With HSE03, we obtain for the (001) surface plane of palladium diantimonide in C2/c, #15 (6.0 Å thick layer) (remark: doubtful: the step to a band edge, which was taken from another method's bands, may not hold here) a theoretical VBM–CBM gap of 0.00 eV. Experimentally, bulk PdSb2 (Pa-3) has a band gap of 0 eV (a metal, no gap).
Calculations on the (110) surface plane of rock-salt stannous selenide in Fm-3m, #225 (18.9 Å thick layer) with r²SCAN yield a work function Φ of 4.18 eV. As measured, SnSe (Pnma) has a work function of 3.9 eV.
With EAM (force field), we obtain for Ta8Co3Ni in P422, #89 a cell volume per atom of 15.7 Å³/atom.
Calculations on the (001) surface plane of β-gallium sesquioxide (16.9 Å thick layer) with r²SCAN yield a ⟨dNN⟩ of 1.847 Å, a slab thickness between the outermost nuclei of 15.97 Å and a minimum atomic pair distance r_min of 1.785 Å.
With MACE-MPA-0 (machine-learned potential), we obtain for Zr6FeTeS in P-6, #174 a bulk modulus B0 of 122 GPa.
With PET-MAD-S 1.6+D3(BJ) (machine-learned potential), we obtain for CuAu-ordered InGaP2 an excess enthalpy over a mechanical mixture of F-43m InP and F-43m GaP of 26.49 meV atom⁻¹.
With PET-MAD-S 1.6 (machine-learned potential), we obtain for indium metal in R-3m, #166 (remark: doubtful: it relaxed to a cell whose proportions differ from the given one's by over 8%) a cell volume per atom of 26.0 Å³/atom. Measurements on In (I4/mmm) find a volume of 26.02 Å³/atom (diffraction).
With GGA-PBEsol, we obtain for the (100) surface plane of diindium trioxide in Pbcn, #60 (15.9 Å thick layer) an ionization potential (IP) of 5.89 eV. Experimentally, In2O3 (Ia-3) has an ionisation energy of 8.15 eV.
Calculations on InGaSb2 in P3m1, #156 with GGA-PBE yield a formation enthalpy of -0.11 eV atom⁻¹.
Calculations on the (001) surface plane of Ga2Al2GeO8 in C2/m, #12 (7.6 Å thick layer) with r²SCAN yield a surface energy γ of 1.44 J m⁻².
With vdW-DF-cx, we obtain for AuPS4 in I-4, #82 a theoretical VBM–CBM gap of 0.00 eV.
With GGA-PBEsol, we obtain for the (010) surface plane of GeSi2C2Sn in Cm, #8 (6.9 Å thick layer) a ⟨dNN⟩ of 1.967 Å, a slab thickness between the outermost nuclei of 6.287 Å and a minimum atomic pair distance r_min of 1.784 Å.
With revTPSS, we obtain for SrPbSi2O6 in P4/mmm, #123 (remark: doubtful: it includes the strain energy of another functional's geometry) a formation enthalpy of -2.41 eV atom⁻¹.
With DFT-LDA, we obtain for TiMoC2 in R-3m, #166 a DOS near EF (about ±0.2 eV) of 0.342 states/eV per atom and a mean magnitude of the group velocity on the Fermi surface of 5.153 10⁵ m/s.
Calculations on the (100) surface of Li2CN2 in I4/mmm (5.6 Å film) with PBE0@PBE yield an ionization potential (IP) of 6.07 eV.
With PET-MAD-S 1.6+D3(BJ) (machine-learned potential), we obtain for Ge4SnSiN8 in Pm a Hill shear modulus of 74.49 GPa, a Hill-averaged Young's modulus of 192.7 GPa, a maximum zone-centre phonon frequency ω_max of the modelled cell of 953.1 cm⁻¹ and an excess enthalpy over a mechanical mixture of P21/m Ge2SiN4 and P21/m Ge2SnN4 of 48.26 meV atom⁻¹.
Calculations on a 2D sheet of vanadium(IV) selenide in P-3m1, #164 (3-layer-thick film) with DFT-LDA (remark: not the ground state; doubtful) yield a work function Φ of 5.33 eV. Measurements on VSe2 (P-3m1) find a work function of 5 eV (film, 1 layer, 300 K, synchrotron photoemission).
With LAK, we obtain for Mg2CdZn3O6 in R3, #146 (remark: doubtful: it includes the strain energy of another functional's geometry) an excess enthalpy over a mechanical mixture of P3m1 MgZnO2 and P3m1 CdZnO2 of -7.057 meV atom⁻¹.
Calculations on a neutral Sb vacancy (site 1 of 2) in a sheet of GST-124 (supercell of 28 atoms) with r²SCAN (remark: doubtful) yield a work function Φ of 5.32 eV.
With r²SCAN, we obtain for the (010) surface plane of In2Ga3P5 in Cm, #8 (8.0 Å thick layer) (remark: doubtful: it includes the strain energy of another functional's geometry) a surface energy γ of 0.77 J m⁻².
Calculations on a neutral P vacancy (site 7 of 8) in In2GaAlP4 in Cm, #8 (32-atom supercell, referenced to the pure elements) with DFT-LDA (remark: doubtful: it includes the strain energy of another functional's geometry) yield a formation enthalpy of 2.44 eV.
With r²SCAN, we obtain for In6PSb5 in P-3m1 a DOS near EF (about ±0.4 eV) of 0.531 states/eV per atom.
With DFT-LDA, we obtain for neutral Se on the W site in 2H-tungsten(IV) selenide (supercell of 24 atoms) a net spin magnetization integrated over the cell of 0.000 μ_B and a largest local magnetic moment (spin contribution) of 0.000 μ_B.
With GGA-PBEsol, we obtain for Ge substituting for Al in zinc-blende AlP in F-43m (1 in 16) a cell parameter a of 5.468 Å, a ⟨d⟩ from the doped site to its 4 NNs of 2.381 Å and a change in average atomic volume of -0.195 %.